* GeSnC (Imma): DFT-HSE06 (remark: doubtful: the cells may differ in a second way, such as a distortion that only some of them made, so their differences needn't come from the stated change) average DOS within approximately ±0.4 eV of the Fermi level 0.211 states/eV per atom
* Ba₂MgMnO₆ (Fm3̄m): DFT-PBEsol average DOS within approximately ±0.2 eV of the Fermi level 0.543 states/eV per atom, electron spin polarization in an energy window around EF 87.79 %, maximum local spin moment 1.157 μB
* V₅Co (Cmmm), -0.75% biaxial strain in the (001) plane: PET-OMat-S (machine-learned potential) V/N 12.7 Å3/atom
* Ga₄B₂As₅Sb (P3m1): SevenNet-0 (machine-learned potential) bulk modulus B 66 GPa
* Ag₂InAlSSe₃ (P1): DFT-PBEsol lowest photon energy hν with α ≥ 10 μm⁻¹ 2.026 eV, reflectance R at λ = 589 nm 31.30 %, refractive index at 589 nm 3.433, extinction coefficient k at 589 nm 0.581, refractive index at 193 nm 1.903, extinction coefficient k at 193 nm 1.950
* GaOBr (gallium oxybromide) (Pmmn): r2SCAN+D3(BJ) V/N 17.6 Å3/atom
* HRhS₂ (Pmn2₁): PET-MAD-S 1.6+D3(BJ) (machine-learned potential) GH 31.21 GPa, VRH-averaged elastic modulus E 75.39 GPa, Poisson's ratio (Hill) 0.208
* BaAl₂HfO₆ (R3̄): DFT-r2SCAN a-axis lattice constant 5.118 Å, unit-cell edge length c 18.87 Å, density ρ 5.418 g/cm^3, mean nearest-neighbour distance 1.989 Å
* AgCuZnSnSe₄ (C2), C2 order: DFT-PBEsol theoretical bandgap energy 0.00 eV; vs experiment: AgCuZnSnSe4 (alloy, I-4): band gap 1.12 eV (film)
* W3TiC2Ge2 (P3m1): PET-MAD-S 1.6 (machine-learned potential) bulk modulus B 186 GPa
* SrCaB4C4 (P4/mcc): DFT (LDA) (remark: doubtful: it includes the strain energy of another functional's geometry) total energy with respect to the I422-ordered phase -1.414 meV atom⁻¹
* C₃₂H₃₄N₂O₂Te₂ (P1̄): r2SCAN+rVV10 electron effective mass 2.50 mₑ